First-principles data

r2SCAN run on trigonal V2AcRb3O8 (P-3m1, trigonal) finished: V/N = 19.3 Å³/atom
HSE06 run on trigonal NaLi3S2O8 (P-3, trigonal) finished: formation energy per atom = -1.92 eV/atom
PBE run on rhombohedral BiKO3 (R-3, rhombohedral) finished: calculated density = 5.49 g/cm³, formation energy ΔE_cp relative to the most competing phases = -59 meV per atom, cohesive energy = 3.72 eV/atom
r2SCAN+U+rVV10 run on monoclinic CrMn2Na3O6 (C2/m, monoclinic) finished: magnetic moment per atom = 0.00 μB/atom
r2SCAN+rVV10 run on sulvanite Cu3NbSe4 (P-43m) finished: calculated minimum vertical gap between the valence and conduction bands = 1.95 eV [lab value: smallest direct gap 2.45 eV (powder, optical absorption)]
r2SCAN run on cubic NiAgRb2F6 (Fm-3m, cubic) finished: V/N = 14.9 Å³/atom
r2SCAN+rVV10 run on Li2Mn3Zn2As4 (I-42m) finished: maximum local moment m_max = 4.11 μ_B, magnetization = 0.00 T, min(E_non-FM) − E_FM = -306 meV per magnetic atom
r2SCAN run on YPtZn2 (Pnma) finished: V/N = 18.5 Å³/atom
r2SCAN+rVV10 run on orthorhombic Sn2AgYSe4 (Cmmm, orthorhombic) finished: magnetic moment per atom = 0.00 μB/atom
r2SCAN+U run on cubic FeCuSr2O6 (Fm-3m, cubic) finished: magnetic moment per atom = 0.00 μB/atom
r2SCAN run on trigonal ZnCrSbTe (P3m1, trigonal) finished: V/N = 25.1 Å³/atom
r2SCAN run on trigonal LuCaNaF6 (P3, trigonal) finished: high-frequency dielectric constant ε_∞ (r2SCAN) = 2.30
HSE06 run on BaThO3 (Pnma) finished: calculated minimum vertical gap between the valence and conduction bands = 5.53 eV
r2SCAN+rVV10 run on trigonal CrCuSe2 (P-3m1, trigonal) finished: maximum local moment m_max = 3.00 μ_B, magnetization = 0.51 T, absolute DOS spin polarization at E_F = 98 %, min(E_non-FM) − E_FM = 6 meV per magnetic atom
rev-vdW-DF2 run on tetragonal Mg2Cs2I5Br (I4/mmm, tetragonal) finished: V/N = 38.1 Å³/atom
r2SCAN+rVV10 run on tetragonal MnLaSbN (P4/nmm, tetragonal) finished: maximum local moment m_max = 3.98 μ_B, magnetization = 0.00 T, absolute DOS spin polarization at E_F = 0.0 %, min(E_non-FM) − E_FM = -104 meV per magnetic atom
PBE run on orthorhombic TaHfMnO6 (Fdd2, orthorhombic) finished: calculated density = 7.15 g/cm³, formation energy ΔE_cp relative to the most competing phases = 46 meV per atom, cohesive energy = 6.80 eV/atom
r2SCAN run on rhombohedral Ni2Co15Th2 (R-3m, rhombohedral) finished: V/N = 13.0 Å³/atom
r2SCAN run on L12 Pt3Fe (Pm-3m, cubic) finished: r2SCAN saturation magnetization μ_0M_s = 0.00 T
r2SCANh run on tetragonal AgLuS2 (I41md, tetragonal) finished: V/N = 21.1 Å³/atom
r2SCAN+rVV10 run on rhombohedral Ni3Te2O6Br2 (R-3m, rhombohedral) finished: V/N = 16.9 Å³/atom
PBEsol run on triclinic Cd(OH)Cl·4H2O (P1, triclinic), compare: mixture finished: volume V from the PBE functional revised for solids (PBEsol) = 9.72 Å³/atom, PBEsol formation energy = -1.094 eV/atom
PBE run on tetragonal Bi2HoO4I (P4/mmm, tetragonal) (remark: 4f levels left out) finished: calculated band gap = 1.35 eV
PET-OMat, harmonic (on a structure that the potential relaxed and DFT didn't) run on rhombohedral Fe2LiKCs4F12 (R-3m, rhombohedral), element: Fe finished: lowest Γ-point optical phonon frequency from a machine-learned potential (negative if imaginary) = 38 1/cm, MLIP highest zone-center phonon frequency without the non-analytical correction = 529 1/cm, lowest cell-doubling zone-boundary phonon frequency (MLIP, imaginary modes shown as negative) = 20 1/cm, frequency of the most unstable phonon mode with a machine-learned interatomic potential (negative, or 0 if all modes are stable) = 0 1/cm, phonon ω_max (MLIP) = 529 1/cm, average phonon frequency from a machine-learning interatomic potential = 200 1/cm
r2SCAN+D4 run on Te2Cl (C2/m) finished: formation energy per atom = -0.30 eV/atom
r2SCAN run on Fe5Co3 (R-3m) finished: magnetic moment per atom = 2.39 μB/atom
PBE run on rhombohedral AlLuO3 (R-3c, rhombohedral) finished: V/N = 10.2 Å³/atom
PBE run on spinel Ni2GeO4 finished: formation energy per atom = -1.08 eV/atom
PBE run on orthorhombic CuLi2O2 (Immm, orthorhombic) finished: calculated density = 3.61 g/cm³, formation energy ΔE_cp relative to the most competing phases = 13 meV per atom, cohesive energy = 3.98 eV/atom [lab value: density 3.68 g/cm³ (single crystal, X-ray diffraction)]
rev-vdW-DF2 run on rhombohedral LaGe2SbSe6 (R3, rhombohedral) finished: calculated density = 5.13 g/cm³, formation energy ΔE_cp relative to the most competing phases = 83 meV per atom
r2SCAN run on ZrSnCl6 (R-3) finished: V/N = 28.0 Å³/atom
spin-polarised G0W0@r2SCAN (with PBE+U's spin-orbit coupling added) run on MgVO2 (I41/amd), start: r²SCAN finished: spin–orbit-corrected G₀W₀(r²SCAN) bandgap = 2.63 eV, CBM spin splitting (G0W0+SOC, r²SCAN starting point) = 0.00 eV, energy of the lowest unoccupied d level above the conduction band minimum (G0W0 on r2SCAN, with SOC) = 0.69 eV